Calculated properties

| formula | space group | case | theory | remark | result | experiment |
|---|---|---|---|---|---|---|
| PtS (platinum monosulfide) | #131 | - | PET-OMat-S (machine-learned potential) | - | average κ_L at 300 K 57.19 W/(m K); in-plane (⊥ c) lattice thermal conductivity at 300 K 57.34 W/(m K); κ_ph ∥ c at 300 K 56.88 W/(m K); orientation-averaged phonon thermal conductivity at 300 K for isotopically pure material 59.69 W/(m K) | - |
| ZnMg2O3 | #139 | -2.4% uniaxial deformation along [110] | DFT (r2SCAN) | - | average κ_L at 300 K 22.79 W/(m K); in-plane (⊥ c) lattice thermal conductivity at 300 K 26.44 W/(m K); orientation-averaged phonon thermal conductivity at 300 K for isotopically pure material 23.64 W/(m K) | - |
| Zn2MgSe3 | #119 | under biaxial strain of -2% in the (001) plane | DFT (r2SCAN) | - | average κ_L at 300 K 13.75 W/(m K); in-plane (⊥ c) lattice thermal conductivity at 300 K 15.24 W/(m K); orientation-averaged phonon thermal conductivity at 300 K for isotopically pure material 14.46 W/(m K) | unstrained Zn2MgSe3 (alloy, P63mc): thermal conductivity = 2.287 W/(m K) (295 K, photopyroelectric calorimetry) |
| ZnMgTe2 | #160 | - | PET-OMat-S (machine-learned potential) | - | average κ_L at 300 K 7.776 W/(m K); in-plane (⊥ c) lattice thermal conductivity at 300 K 7.717 W/(m K); κ_ph ∥ c at 300 K 7.893 W/(m K); orientation-averaged phonon thermal conductivity at 300 K for isotopically pure material 8.017 W/(m K) | - |
| Mg2STe | #156 | - | PET-OMAD-S (machine-learned potential) | - | average κ_L at 300 K 7.905 W/(m K); in-plane (⊥ c) lattice thermal conductivity at 300 K 8.631 W/(m K); κ_ph ∥ c at 300 K 6.452 W/(m K); orientation-averaged phonon thermal conductivity at 300 K for isotopically pure material 8.190 W/(m K) | - |
| Al3As2Sb | #119 | under biaxial strain of +0.75% in the (110) plane | PET-OMat-S+D3(BJ) (machine-learned potential) | - | average κ_L at 300 K 33.91 W/(m K); in-plane (⊥ c) lattice thermal conductivity at 300 K 38.66 W/(m K); orientation-averaged phonon thermal conductivity at 300 K for isotopically pure material 34.31 W/(m K) | - |
| sphalerite zinc telluride | - | - | DFT (r2SCAN) | - | average κ_L at 300 K 20.47 W/(m K); orientation-averaged phonon thermal conductivity at 300 K for isotopically pure material 21.53 W/(m K) | thermal conductivity = 0.18 W/(cm K) (300 K, lattice part) |
| SrO2 (strontium peroxide) | #15 | - | PET-OMat-S (machine-learned potential) | - | average κ_L at 300 K 5.402 W/(m K); orientation-averaged phonon thermal conductivity at 300 K for isotopically pure material 5.413 W/(m K) | - |
| Ga2In2LuN5 | #44 | - | DFT-PBEsol | doubtful | average κ_L at 300 K 38.23 W/(m K); orientation-averaged phonon thermal conductivity at 300 K for isotopically pure material 39.45 W/(m K) | - |
| ZrAuAl | F-43m | - | DFT-PBEsol | doubtful | average κ_L at 300 K 22.88 W/(m K); orientation-averaged phonon thermal conductivity at 300 K for isotopically pure material 23.12 W/(m K) | - |
| AlBN2 | P-4m2 | at 2.5 GPa | PET-OMat-S (machine-learned potential) | - | average κ_L at 300 K 94.07 W/(m K); in-plane (⊥ c) lattice thermal conductivity at 300 K 102.3 W/(m K); κ_ph ∥ c at 300 K 77.55 W/(m K); orientation-averaged phonon thermal conductivity at 300 K for isotopically pure material 96.27 W/(m K) | - |
| GaLiK2F6 | #225 | - | PET-MAD-S 1.6 (machine-learned potential) | - | average κ_L at 300 K 2.340 W/(m K); orientation-averaged phonon thermal conductivity at 300 K for isotopically pure material 2.345 W/(m K) | - |
| Al2GaP2As | #119 | +4.5% uniaxial deformation along [110] | PET-MAD-S 1.6 (machine-learned potential) | - | average κ_L at 300 K 41.85 W/(m K); in-plane (⊥ c) lattice thermal conductivity at 300 K 48.80 W/(m K); orientation-averaged phonon thermal conductivity at 300 K for isotopically pure material 42.95 W/(m K) | - |
| HfZrO4 (HZO) | #65 | - | PET-OMAD-S (machine-learned potential) | - | average κ_L at 300 K 16.85 W/(m K); orientation-averaged phonon thermal conductivity at 300 K for isotopically pure material 17.00 W/(m K) | - |
| InPtZrLi | #216 | - | DFT (r2SCAN) | - | average κ_L at 300 K 8.445 W/(m K); orientation-averaged phonon thermal conductivity at 300 K for isotopically pure material 8.625 W/(m K) | - |
| GaAlP2 | P-4m2 | - | PET-OMAD-S (machine-learned potential) | - | average κ_L at 300 K 43.06 W/(m K); in-plane (⊥ c) lattice thermal conductivity at 300 K 45.98 W/(m K); κ_ph ∥ c at 300 K 37.22 W/(m K); orientation-averaged phonon thermal conductivity at 300 K for isotopically pure material 44.01 W/(m K) | - |
| Mg3N2 (magnesium nitride) | #167 | - | PET-MAD-S 1.6+D3(BJ) (machine-learned potential) | - | average κ_L at 300 K 16.32 W/(m K); in-plane (⊥ c) lattice thermal conductivity at 300 K 15.60 W/(m K); κ_ph ∥ c at 300 K 17.77 W/(m K); orientation-averaged phonon thermal conductivity at 300 K for isotopically pure material 17.01 W/(m K) | - |
| CdHg2Zn2S5 | R3m | - | DFT-PBEsol | doubtful: two programs disagree under PBEsol | average κ_L at 300 K 1.847 W/(m K); κ_ph ∥ c at 300 K 0.844 W/(m K); orientation-averaged phonon thermal conductivity at 300 K for isotopically pure material 1.877 W/(m K) | - |
| Cd2ZnSe3 | I-4m2 | at 1.5 GPa | PET-OMat-S+D3(BJ) (machine-learned potential) | - | average κ_L at 300 K 3.890 W/(m K); in-plane (⊥ c) lattice thermal conductivity at 300 K 4.350 W/(m K); orientation-averaged phonon thermal conductivity at 300 K for isotopically pure material 3.954 W/(m K) | Cd2ZnSe3 (alloy, P63mc) at ambient pressure: thermal conductivity = 2.449 W/(m K) (295 K, photopyroelectric diffusivity and effusivity) |
| PbSi2 | #10 | - | PET-MAD-S 1.6 (machine-learned potential) | metallic, and in good metals electrons carry most of the heat; the lattice part leaves out scattering by electrons, so may be too high | average κ_L at 300 K 7.399 W/(m K); orientation-averaged phonon thermal conductivity at 300 K for isotopically pure material 7.541 W/(m K) | - |
| ZnWO4 (zinc tungstate) | #13 | - | PET-OMAD-S (machine-learned potential) | - | average κ_L at 300 K 4.063 W/(m K); orientation-averaged phonon thermal conductivity at 300 K for isotopically pure material 4.086 W/(m K) | thermal conductivity = 4.76 W/(m K) (along a, 300 K, steady-state longitudinal heat flow) |
| wurtzite GaN | P63mc | - | PET-OMAD-S (machine-learned potential) | - | average κ_L at 300 K 214.4 W/(m K); in-plane (⊥ c) lattice thermal conductivity at 300 K 217.1 W/(m K); κ_ph ∥ c at 300 K 209.0 W/(m K); orientation-averaged phonon thermal conductivity at 300 K for isotopically pure material 280.7 W/(m K) | thermal conductivity = 2 W/(cm K), or 200 W/(m K) (approximate), thermal conductivity = 2 W/(cm K) (single crystal, 1e+18 carriers per cm³, in the basal plane, 298 K, n-type, laser flash), thermal conductivity = 2 W/(cm K) (single crystal, 1e+18 carriers per cm³, along c, 298 K, n-type, laser flash) |
| wurtzite boron arsenide | #186 | - | DFT-PBEsol | - | average κ_L at 300 K 927.6 W/(m K); in-plane (⊥ c) lattice thermal conductivity at 300 K 989.8 W/(m K); κ_ph ∥ c at 300 K 803.4 W/(m K); orientation-averaged phonon thermal conductivity at 300 K for isotopically pure material 1052 W/(m K) | BAs (F-43m): thermal conductivity = 1320 W/(m K) (295 K); BAs (zincblende, F-43m): thermal conductivity = 11.4 W/(cm K), thermal conductivity = 1180 W/(m K) (single crystal, 298 K, isotopically pure 11B, highest of many spots, time-domain thermoreflectance) |
| orthorhombic tin(II) sulfide | #62 | at p = 1 GPa | PET-OMAD-S (machine-learned potential) | doubtful: it relaxed to a cell whose proportions differ from the given one's by over 8% | average κ_L at 300 K 2.109 W/(m K); orientation-averaged phonon thermal conductivity at 300 K for isotopically pure material 2.133 W/(m K) | SnS (Pnma) at ambient pressure: thermal conductivity = 2.42 W/(m K) (single crystal, 300 K, light flash and DSC) |
| Hf3SiO8 | P-43m | - | PET-OMAD-S+D3(BJ) (machine-learned potential) | - | average κ_L at 300 K 7.939 W/(m K); orientation-averaged phonon thermal conductivity at 300 K for isotopically pure material 7.970 W/(m K) | - |
| ZnMg3O4 | #44 | - | DFT (r2SCAN) | doubtful: two programs disagree under PBEsol | average κ_L at 300 K 24.34 W/(m K); orientation-averaged phonon thermal conductivity at 300 K for isotopically pure material 25.18 W/(m K) | - |
| Cd3HgSe4 | P-43m | - | DFT (r2SCAN) | - | average κ_L at 300 K 2.075 W/(m K); orientation-averaged phonon thermal conductivity at 300 K for isotopically pure material 2.093 W/(m K) | - |
| Al4AsSb3 | #156 | +3% uniaxial deformation along [0001] | PET-OMat-S (machine-learned potential) | - | average κ_L at 300 K 24.23 W/(m K); in-plane (⊥ c) lattice thermal conductivity at 300 K 26.38 W/(m K); κ_ph ∥ c at 300 K 19.94 W/(m K); orientation-averaged phonon thermal conductivity at 300 K for isotopically pure material 24.70 W/(m K) | - |
| CdSiO3 (cadmium metasilicate) | #148 | - | PET-OMat-S (machine-learned potential) | - | average κ_L at 300 K 6.818 W/(m K); in-plane (⊥ c) lattice thermal conductivity at 300 K 7.493 W/(m K); κ_ph ∥ c at 300 K 5.469 W/(m K); orientation-averaged phonon thermal conductivity at 300 K for isotopically pure material 6.940 W/(m K) | - |
| TlScS2 | P63/mmc | - | PET-OMAD-S+D3(BJ) (machine-learned potential) | - | average κ_L at 300 K 3.471 W/(m K); in-plane (⊥ c) lattice thermal conductivity at 300 K 3.770 W/(m K); κ_ph ∥ c at 300 K 2.874 W/(m K); orientation-averaged phonon thermal conductivity at 300 K for isotopically pure material 3.481 W/(m K) | - |
| α-germanium monotelluride | #160 | - | PET-MAD-S 1.6 (machine-learned potential) | - | average κ_L at 300 K 4.054 W/(m K); in-plane (⊥ c) lattice thermal conductivity at 300 K 4.794 W/(m K); κ_ph ∥ c at 300 K 2.574 W/(m K); orientation-averaged phonon thermal conductivity at 300 K for isotopically pure material 4.191 W/(m K) | thermal conductivity = 8 W/(m K) (rhombohedral, 300 K, total, p-type with high carrier concentration), thermal conductivity = 3 W/(m K) (1e+21 carriers per cm³, 300 K, lattice part, pristine, p-type) |
| macedonite (PTO) | - | under biaxial strain of +1% in the (110) plane | DFT-PBEsol | doubtful | average κ_L at 300 K 4.672 W/(m K); κ_ph ∥ c at 300 K 3.371 W/(m K); orientation-averaged phonon thermal conductivity at 300 K for isotopically pure material 4.681 W/(m K) | unstrained PbTiO3 (P4mm): thermal conductivity = 2 W/(m K) (single crystal) |